DFT results

With DFT (PBEsol), we obtain for Bi substituting for Sn (site 3 of 3) in ScFe6Sn6 in P6/mmm (1 in 18) a substitution energy of 0.75 eV.

Calculations on CsPtF6 in R-3m with r2SCAN meta-GGA yield a volume of 18.3 Å³/atom.

With HISS, we obtain for Cu substituting for Pt in HfPtNi4 in F-43m (1 in 4) a density of states within about 0.4 eV of the Fermi level of 0.470 states/eV per atom.

When BaTiO3 (R3m) is measured, a = 5.655, c = 6.955 Å (diffraction). Calculations on rhombohedral BaTiO3 with r2SCAN meta-GGA yield a lattice constant a of 5.680 Å and a lattice constant c of 6.994 Å.

Calculations on SrPtZn in Pnma with BEEF-vdW yield a density of states within about 0.4 eV of the Fermi level of 0.329 states/eV per atom.

With HSE06 hybrid DFT, we obtain for a (11-20) slab of InGa3BP5 in R3m (3.8 Å film) a calculated band gap of 2.30 eV.

With HSEsol, we obtain for the (0001) surface of Pt7Ag2 in P-31m (20.7 Å film) a density of states within about 0.2 eV of the Fermi level of 0.731 states/eV per atom.

With HSEsol, we obtain for In4AlP2As3 in Cm a calculated widest gap near the Fermi level of 0.837 eV and a calculated gap between filled and empty levels of 0.837 eV.

Calculations on Li substituting for K in RbKHgTe in F-43m (1 in 8) with HSE06 hybrid DFT (remark: doubtful: it includes the strain energy of another functional's geometry) yield a substitution energy of 0.60 eV.

Calculations on Sr2P2O7 in C2/m with N12 yield a mean electron effective mass of 0.52 m_e.

With TM, we obtain for Cl substituting for S (site 1 of 8) in Hf2ZrNbS8 in P3m1 (1 in 32) a density of states within about 0.4 eV of the Fermi level of 0.308 states/eV per atom.

With DFT-LDA, we obtain for a neutral Sb vacancy (site 1 of 2) in GaAl5As4Sb2 in P3m1 (48-atom cell, from the pure elements) (remark: doubtful: it includes the strain energy of another functional's geometry) a formation energy of 2.93 eV.